C12H12N2Te2 (P-1): theory against experiment

### Volume
| source | value | notes |
|---|---|---|
| r²SCAN+rVV10 | 11.19 Å³/atom | calculated |
| LDA | 10.5 Å³/atom | calculated |
| r²SCAN+D3(BJ)-ATM | 11.41 Å³/atom | calculated |
| HSE06+D3 | 11.71 Å³/atom | calculated |
| rVV10 | 11.27 Å³/atom | calculated |
| PET-OMat-S+D3(BJ) (machine-learned potential) | 10.95 Å³/atom | calculated |
| r²SCAN+D3(BJ)-ATM+SOC | 11.42 Å³/atom | calculated |
| HSE06+D3(BJ) | 11.19 Å³/atom | calculated |
| PET-OMAD-S+D3(BJ) (machine-learned potential) | 10.57 Å³/atom | calculated |
| r²SCAN+D3(BJ) | 11.27 Å³/atom | calculated |
| PET-MAD-S 1.6+D3(BJ) (machine-learned potential) | 11.41 Å³/atom | calculated |
| lab | 11.63 Å³/atom | 93 K, diffraction |